First-principles data

SrCuSeF (P4/nmm) | GGA-PBEsol (remark: doubtful) | orientationally averaged effective hole mass (harmonic average) 0.609 m0
ZrPt2In (P42/mmc) | HSE | atomic volume 18.4 Å³/atom
SnGa6Ag (Amm2) | BEEF-vdW (remark: doubtful: it includes the strain energy of another functional's geometry) | E_form 0.07 eV per atom
Ga2CuIr2CrTi2 (P-4m2), uniaxial [100] strain of +1% | SevenNet-l3i5 (machine-learned potential) | atomic volume 14.0 Å³/atom
TlSe-type GaInSe2, uniaxial [110] strain of +2.4% | BEEF-vdW | atomic volume 28.1 Å³/atom
C10H7F2N3O (P-1), at 2 GPa | HSE06+D3 (remark: doubtful) | orientationally averaged effective hole mass (harmonic average) 1.889 m0
Rh3ReAs4 (Pm), -1% biaxial strain in the (001) plane | PET-OMAD-S (machine-learned potential) | strain energy 2.491 meV atom⁻¹ | average in-plane normal stress (+ tensile, − compressive) -2.606 GPa
Pt2YGe2 (P4/nmm), at 12 GPa | r²SCAN-L | N(E) within ~0.2 eV of EF 0.432 states/eV per atom
NbTa3O10 (Cm), (001) biaxial strain, ε = -0.8% | HSE | a 7.604 Å | lattice constant b 7.632 Å | unit-cell edge length c 6.822 Å | volumetric mass density 6.957 g/cc | average nearest-neighbour interatomic distance 1.912 Å | smallest first-neighbour distance of oxygen 1.864 Å
NiPt2RuMo4 (Amm2) | TM | N(E) within ~0.2 eV of EF 0.976 states/eV per atom
BaSiP2O8 (C2/m) | DD-r²SCANH | calculated bandgap energy 9.44 eV
Al5As2Sb3 (R-3m) | r²SCAN | E_form -0.07 eV per atom
PtAg (R-3m), +0.5% biaxial strain in the (0001) plane | GGA-PBEsol | atomic volume 15.7 Å³/atom
Al3Co2Fe7 (Immm), Immm ordering, 33% unlike pairs | GGA-PBEsol | E_form -0.25 eV per atom
HfSnPt2S8 (P2/m), -2% biaxial strain in the (001) plane | r²SCAN+rVV10 | atomic volume 20.5 Å³/atom
Zr4C2NO (R-3m) | DFT-LDA | N(E) within ~0.2 eV of EF 0.340 states/eV per atom
C6HBr2N3O6 (C2), at 4.5 GPa | r²SCAN+D3(BJ) | atomic volume 11.7 Å³/atom; vs observed: C6HBr2N3O6 (C2) at ambient pressure: volume 14.61 Å³/atom (296 K, diffraction)
Pb2Zr6O (P-3m1) | PET-MAD-S 1.6 (machine-learned potential) | C44 30.76 GPa | Poisson's ratio νH in the Hill approximation 0.362 | speed of sound (longitudinal, polycrystalline) 4.162 km/s | transverse sound velocity vt of the polycrystalline aggregate 1.937 km/s | Debye temperature from elastic wave velocities 237.2 K
Sr2BaS3 (C2/m) | MACE-MPA-0 (machine-learned potential) | bulk modulus 45 GPa
Rb2TeO4 (I4/mmm) | GGA-PBEsol | orientationally averaged effective hole mass (harmonic average) 2.259 m0 | arithmetic mean of the Voigt and Reuss shear moduli 35.83 GPa | isotropic Young's modulus in the Voigt–Reuss–Hill (VRH) scheme 89.79 GPa | C11 184.5 GPa | C12 27.50 GPa
CaB2Te4 (I4/m) | MS2 | E_form -0.21 eV per atom
InCoPd2 (P4/mmm) | GGA-PBEsol | atomic volume 14.8 Å³/atom
BaSrBi4O12 (C2/m), -0.8% biaxial strain in the (001) plane | GGA-PBEsol | atomic volume 16.6 Å³/atom
Fe4MnV5 (P4/mmm) | PET-OMat-S (machine-learned potential) | lowest ω_opt(Γ) (< 0 if imaginary) 74.55 cm⁻¹
Ni9Pt2Ge (I4/mmm), I4/mmm ordering, 56% unlike pairs | SevenNet-l3i5 (machine-learned potential) | total-energy difference E − E(ordered P4/mmm) 20.85 meV atom⁻¹
TaSn2SSe5 (P3m1), -2.25% biaxial strain in the (0001) plane | HSE06+D3(BJ) | N(E) within ~0.2 eV of EF 0.185 states/eV per atom
Ga4FeMn3Co8 (Pm-3m) | GGA-PBEsol | net magnetization 1.08 μB/atom
4H-SnS2 (P63mc), at 4 GPa | r²SCAN+D3(BJ) | calculated bandgap energy 1.21 eV; vs observed: SnS2 (4-layer polytype, P63mc) at ambient pressure: band gap 2.22 eV (optical absorption)
Ba2Si3O8 (P2_1), (001) biaxial strain, ε = -0.75% | HSE (remark: doubtful) | orientationally averaged effective hole mass (harmonic average) 5.177 m0
NpRu2Si2 (I4/mmm) | r²SCAN | E_form -0.85 eV per atom
Ag2Pd5Se (I4mm) | GGA-PBEsol | lowest ω_opt(Γ) (< 0 if imaginary) 37.70 cm⁻¹
VNbZnO6 (Cm), uniaxial [100] strain of -1% | DFT-LDA | calculated bandgap energy 2.43 eV